Calculated properties

Crystal  Symmetry  System  Functional  Remark  ω<sub>max</sub>(Γ) [cm⁻¹]  experiment
Al<sub>2</sub>GaIn<sub>2</sub>Sb<sub>5</sub>  R3m  -  PET-OMat-S (machine-learned potential)  without LO-TO splitting  307  -
AlCoSi  P2<sub>1</sub>/m  -  HSE06  without LO-TO splitting  463  -
AgPtMg<sub>2</sub>  P4/mmm  -  WC  without LO-TO splitting  304  -
CoNb<sub>2</sub>  I4/mcm  -  HSE06  without LO-TO splitting  318  -
full-Heusler Fe<sub>2</sub>MnSi  -  -  PET-OMat-S (machine-learned potential)  without LO-TO splitting  339  -
Al<sub>2</sub>Cd<sub>2</sub>CaSe<sub>6</sub>  P1  -  PET-OMAD-S (machine-learned potential)  without LO-TO splitting  378  -
V2WNb2  R-3m  -  PBEsol  without LO-TO splitting  252  -
W3MoS2Se6  P3m1  +1.5% biaxial strain in the (0001) plane, other dimensions held  GFN1-xTB (tight binding)  doubtful: it relaxed to a cell whose proportions differ from the given one's by over 8%; without LO-TO splitting  424  -
hexagonal SnMn<sub>3</sub>  P6<sub>3</sub>/mmc  -  SevenNet-l3i5 (machine-learned potential)  without LO-TO splitting  245  -
chalcopyrite BeGeAs<sub>2</sub>  -  -  PET-OMAD-S (machine-learned potential)  without LO-TO splitting  551  -
NaCsSeF6  P312, trigonal  -1% biaxial strain in the (0001) plane  r2SCAN  without LO-TO splitting  527  -
gallium(III) nitride (GaN)  -  -  Stillinger-Weber (force field)  without LO-TO splitting  867  highest zone-centre phonon 692 cm⁻¹ (300 K, inelastic x-ray scattering)